DFT results

In the lab, unstrained SnSe (orthorhombic, Pnma) shows a smallest direct gap of 1.2 eV (300 K).
Q: What does HSE06 give for SnSe (tin monoselenide) (No. 87) ((001)-plane biaxial strain: +0.8%)?
A: The calculated smallest direct gap is 1.834 eV.

Task: estimate the PBEsol result for Al<sub>2</sub>TaC<sub>2</sub> (No. 15) (remark: without LO-TO splitting).
Answer: highest-frequency Γ mode without LO–TO splitting 751 cm⁻¹

Q: What does r2SCAN give for MgTlO<sub>6</sub>I (No. 149) (remark: doubtful: two programs disagree under PBEsol)?
A: The ⟨d<sub>NN</sub>⟩ is 1.943 Å.

Task: estimate the PET-OMat-S (machine-learned potential) result for Co6Pd5Ni (Immm) (remark: doubtful: it relaxed to a cell whose proportions differ from the given one's by over 8%).
Answer: formation energy per atom 0.1 eV atom⁻¹

Q: What does BEEF-vdW give for Be<sub>3</sub>CdHg<sub>3</sub>S<sub>7</sub> (No. 160) (remark: doubtful: it includes the strain energy of another functional's geometry)?
A: The formation energy per atom is -0.4 eV atom⁻¹.

Q: What does MACE-MPA-0 (machine-learned potential) give for Ga<sub>3</sub>BP<sub>4</sub> (No. 38)?
A: The lowest q = 0 optical phonon frequency ν<sub>opt</sub> (minus sign if imaginary) is 80.24 cm⁻¹.

Q: What does SOGGA11 give for Mn<sub>3</sub>GeN<sub>2</sub> (No. 194)?
A: The V/N is 10 Å³ per atom.

Q: What does PBEsol+DMFT give for MnFe<sub>3</sub>Co<sub>2</sub> (No. 6)?
A: The max. long-lived d moment (PM state) is 2.304 Bohr magnetons and the max. d-shell μ<sub>inst</sub> is 2.887 Bohr magnetons.

In experiments on unstrained Fe2B (tetragonal CuAl2-type, I4/mcm), the ordered moment is 1.9 μB (for Fe).
Task: estimate the TM result for Fe<sub>2</sub>B (diiron boride) (No. 140) ((001)-plane biaxial strain: +2.4%).
Answer: DOS within ~0.2 eV of E<sub>F</sub> 0.644 states/eV per atom, spin polarization around the Fermi energy -11.53 % and maximum local spin moment 2.045 Bohr magnetons

Q: What does SOGGA give for Hg<sub>2</sub>Cd<sub>3</sub>Te<sub>5</sub> (No. 160) ((11-20)-plane biaxial strain: -1%)?
A: The V/N is 34 Å³ per atom.

Q: What does r2SCAN give for SrAg<sub>2</sub>GeS<sub>2</sub>Se<sub>2</sub> (No. 1) ((010)-plane biaxial strain: -2%)?
A: The strain along the (010) plane normal is 3.234 %.

Q: What does PBEsol give for Rh<sub>2</sub>Ir<sub>3</sub>Pt<sub>3</sub> (No. 21)?
A: The V/N is 14 Å³ per atom.

Q: What does CAM-B3LYP give for Cu2ZnTiS4 (copper zinc titanium sulfide) (Pmn2_1, No. 31)?
A: The calculated smallest direct gap is 4.801 eV.

Measurements on PtS2 (P-3m1) find a volume of 18.26 Å³/atom (diffraction).
Q: What does rev-vdW-DF2 give for PtS<sub>2</sub> (platinum disulfide) (No. 186)?
A: The V/N is 19 Å³ per atom.

Q: What does optB88-vdW give for VHf<sub>2</sub>SSe<sub>5</sub> (No. 8) (remark: doubtful: it includes the strain energy of another functional's geometry)?
A: The formation energy per atom is -1.2 eV atom⁻¹.

Experiment gives unstrained TiGe2 (Fddd) a band gap of 0 eV (metallic, no gap).
Task: estimate the SCAN+rVV10 result for TiGe2 (I4/mmm) (on the lattice of WGe2).
Answer: calculated bandgap 0.0 eV

Task: estimate the r²SCAN+SOC result for Cd<sub>6</sub>SnSiNF (No. 216) (at the lattice parameters of Ca<sub>6</sub>SnSiNF) (remark: doubtful).
Answer: DOS within ~0.2 eV of E<sub>F</sub> 0.352 states/eV per atom

Q: What does HSE06 give for CsAs<sub>4</sub>N<sub>3</sub>O<sub>6</sub> (No. 191) (+5.4% [1-100]/[11-20] shear strain)?
A: The calculated smallest direct gap is 4.416 eV, the strain-induced change in total energy is 6.419 meV per atom and the shear stress τ is 2.140 GPa.

Q: What does PBEsol give for Pb<sub>2</sub>Y<sub>2</sub>ZnW<sub>2</sub>O<sub>12</sub> (No. 148) ((0001)-plane biaxial strain: +1%)?
A: The average electron effective mass is 1.62 m0.

Task: estimate the rVV10 result for C<sub>8</sub>H<sub>20</sub>AsLiO<sub>4</sub> (No. 15) (at p = 3 GPa) (remark: doubtful: the result may have an error that comes from the set-up or the analysis).
Answer: maximum local spin moment 0.896 Bohr magnetons

Q: What does r²SCAN+D3(BJ) give for Pt<sub>5</sub>SSe<sub>8</sub>Te (No. 156) ((0001)-plane biaxial strain: +0.75%)?
A: The strain along the (0001) plane normal is -1.785 %.

Task: estimate the PBEsol result for SbNiF6 (R-3) (at 1.5 GPa).
Answer: net magnetic moment μ 0.2 μ_B/atom

Q: What does PBEsol give for CeGa (No. 63) ((001)-plane biaxial strain: +2%)?
A: The longest Ga bond length in the first coordination shell is 2.577 Å and the strain along the (001) plane normal is -1.446 %.

Task: estimate the TM result for K<sub>3</sub>Na<sub>2</sub>AuO<sub>2</sub>Te (No. 115).
Answer: formation energy per atom -1.0 eV atom⁻¹